Simulation summary

With PBEsol+D3, we obtain for rock-salt MgS (Fm$\bar{3}$m) a volume per atom of 17.1 A^3/atom. Experiment gives it a volume of 17.61 Å³/atom (diffraction).